According to PBEsol, AsO8VY2 in No. 119 (remark: without LO-TO splitting) has a highest phonon wavenumber at q = 0 (without LO–TO splitting) of 897 cm⁻¹.
In experiments on unstrained SnS2 (P-3m1), the highest zone-centre phonon is 339 cm⁻¹ (single crystal, room-temperature far-infrared reflectivity). At the HSE06+D3(BJ) level, SnS2 in R-3m (-1.6% biaxial strain in the (0001) plane) (remark: without LO-TO splitting) shows a highest phonon wavenumber at q = 0 (without LO–TO splitting) of 389 cm⁻¹.
According to PBEsol, C3GeNbSi2Sn in No. 8 (in the unit cell of GePbSi2C3Sn) has a frequency of the lowest Γ-point optical mode (negative values denote imaginary frequencies) of 108.3 cm⁻¹.
As measured, Ge3N4 (Fd-3m) at ambient pressure has a refractive index of 2.4 (Brillouin scattering combined with laser ultrasonics). According to PBEsol, β-Ge3N4 in P63/m (at 10 GPa) has a frequency of the lowest Γ-point optical mode (negative values denote imaginary frequencies) of 91.44 cm⁻¹, a relative permittivity εr (electronic contribution, averaged over directions) of 4.996, an isotropically averaged refractive index n(λ → ∞) of 2.235 and a refractive index difference ne − no of 0.029.
According to PBEsol+SOC, Mo2NiTi3 in No. 123 has a mean density of states in a window of roughly ±0.2 eV centred on EF of 1.094 states/eV per atom.
At the MGGAC level, AgAsCdO4 in No. 82 shows a calculated smallest direct gap of 1.672 eV.
At the PBEsol level, Pb4Se2SnTe3 in No. 160 (biaxial ε∥ = -1.5%, (0001) plane) shows a frequency of the lowest Γ-point optical mode (negative values denote imaginary frequencies) of 33.55 cm⁻¹.
According to PET-MAD-S 1.6 (machine-learned potential), AsCl5Fr2 in No. 107 has a frequency of the lowest Γ-point optical mode (negative values denote imaginary frequencies) of 48.27 cm⁻¹.
According to GW (G0W0@HSE06), AlIn2B2As5 in Cm has a calculated VBM–CBM gap of 1.08 eV.
According to PBEsol, BaH3ISr in No. 12 has a transverse acoustic velocity vT in polycrystalline form of 2.035 km/s and a θD from elastic constants of 245.3 K.
According to PBEsol+DMFT, Sr2IrCoSi2 in P-4m2 has a largest local d moment surviving at long times in the paramagnet of 0.086 μB, a largest unscreened (instantaneous) d-shell local moment of 1.350 μB and a m*/m_band of 1.076.
According to rMGGAC, Cd2OTe in No. 122 (biaxial ε∥ = +3%, (001) plane) has a calculated smallest direct gap of 0.657 eV.
At the r2SCAN level, F6OsRb in No. 148 shows a magnetic moment per atom of 0.38 μ_B/atom.
As measured, BaLu2Se4 (Pnma) has a volume of 27.54 Å³/atom (293 K, diffraction). According to MS0, BaLu2Se4 in No. 227 has a mean atomic volume of 32.5 A^3/atom.
According to PBEsol, LiZn2GaAl in I-4m2 has a frequency of the lowest Γ-point optical mode (negative values denote imaginary frequencies) of 95.06 cm⁻¹.
At the WC level, CoCrSiV in No. 216 shows a calculated VBM–CBM gap of 0.00 eV.
At the LDA level, BaIrRhO6 in P312 (-0.5% uniaxial strain along [0001]) shows a mean density of states in a window of roughly ±0.2 eV centred on EF of 0.662 states/eV per atom, a strain-induced change in total energy of 0.068 meV per atom and a uniaxial normal stress (compression negative) of -0.365 GPa.
At the HSE06 level, ErPtP in F-43m shows a magnetic moment per atom of 1.00 μ_B/atom.
According to LDA, AlTaTiW in No. 99 has a mean density of states in a window of roughly ±0.2 eV centred on EF of 0.582 states/eV per atom and an average band velocity magnitude at EF of 2.789 10⁵ m/s.
At the PBEsol level, Ca2O5RbTa in No. 71 (remark: without LO-TO splitting) shows a highest phonon wavenumber at q = 0 (without LO–TO splitting) of 727 cm⁻¹.
According to SevenNet-0 (machine-learned potential), Mn3PPt in No. 115 (remark: doubtful: it relaxed to a cell whose proportions differ from the given one's by over 8%) has a mean atomic volume of 15.4 A^3/atom.
At the HSE06+D3 level, H6Li2O6Pt in No. 147 (biaxial ε∥ = -1.5%, (0001) plane) shows a strain perpendicular to the (0001) plane of 0.822 %.
At the optB88-vdW level, S4WZr in No. 10 shows a mean atomic volume of 19.9 A^3/atom.
At the MS2 level, AgCu4Y in No. 216 shows a calculated VBM–CBM gap of 0.00 eV.